formula, symmetry, case, expt., theory, remark, result
LiPN2, I-42d, temperature: 300, -, DFT-HSE06, -, "κL along the highest-κL direction (BTE, HSE06, 300 K) 48.53 W/(m·K); average lattice thermal conductivity without isotope scattering at 300 K from the Boltzmann transport equation using HSE06 46.01 W/(m·K); fractional four-phonon scattering rate Γ4/Γ_tot of heat-carrying phonons at 300 K from the HSE06 Boltzmann transport equation (BTE) 4.2 %; HSE06 BTE mean free path Λ50 at 50% thermal conductivity accumulation at 300 K 66.9 nm; κL along a at 300 K (HSE06, BTE) 41.79 W/(m·K); lattice thermal conductivity κb at 300 K from HSE06 BTE calculations 41.79 W/(m·K)"
CuO3Y, Pnma, -, -, "r2SCAN+U with independent particles and r2SCAN+U's gap, where absorption reaches 1 per μm", -, absorption onset (α = 1 μm⁻¹) 0.82 eV
oxygen difluoride, Aea2, -, -, PBE0, -, atomic volume 20.5 Å³/atom
Bi2Ge4Se7, P-3, -, -, r2SCAN+D4, -, theoretical density 6.09 g/cm^3; ΔE vs. competing phases 11 meV per atom; density of states at the Fermi energy 0.04 per eV per atom
BaHgMgSb2, Pnma, -, -, HSE06+D3, -, calculated min. direct gap 0.55 eV; theoretical density 6.79 g/cm^3; ΔE vs. competing phases 39 meV per atom
BPt2, P6_3/mmc, -, -, DFT-PBEsol, -, theoretical density 17.74 g/cm^3; ΔE vs. competing phases 31 meV per atom; density of states at the Fermi energy 0.64 per eV per atom
MgNiO2, R-3m, temperature: 300, -, "Boltzmann equation in PET-OMat, on a structure that the potential relaxed and DFT didn't", -, "κC/(κP + κC) at 300 K (phonon BTE, ML potential) 1.00 %; four-phonon scattering rate normalized to the total rate for heat-carrying phonons at 300 K (BTE with MLP force constants) 7.0 %; κ-weighted median phonon MFP (MLIP, BTE, 300 K) 36.7 nm; lattice thermal conductivity along the a axis at 300 K from the Boltzmann transport equation with a machine learning interatomic potential 22.28 W/(m·K); κ_lat along the b axis at 300 K from the phonon Boltzmann equation with a machine-learned potential 22.28 W/(m·K); lattice thermal conductivity along the c axis at 300 K (BTE, MLIP) 18.98 W/(m·K)"
NaCl-type mercuric selenide, -, -, HgSe (F-43m): volume = 28.07 Å³/atom (diffraction), r2SCAN+rVV10, -, atomic volume 23.2 Å³/atom
As2CaGaO2YZn, R3m, -, -, DFT-HSE06, or more, HSE06 electron effective mass along the heaviest direction 50 m₀
Li2NiSi2, I41/amd, -, -, DFT-HSE06, -, atomic volume 16.2 Å³/atom
AsGaIn2S3, P3m1, -, -, HSE06+D3, -, formation enthalpy -0.61 eV atom⁻¹
O5PdZn4, P4_2/mmc, -, -, "r2SCAN, harmonic", -, "r2SCAN frequency of the lowest optical mode at Γ (negative values denote imaginary frequencies) 33 cm-1; ω_max(Γ) (r2SCAN, no LO-TO splitting) 616 cm-1; r2SCAN minimum phonon frequency ω_min over cell-doubling modes (< 0 if imaginary) 16 cm-1; softest unstable phonon frequency calculated with the r2SCAN functional (negative, or 0 if there is none) 0 cm-1; ω_max (r2SCAN) 616 cm-1; phonon DOS centroid (r2SCAN) 325 cm-1"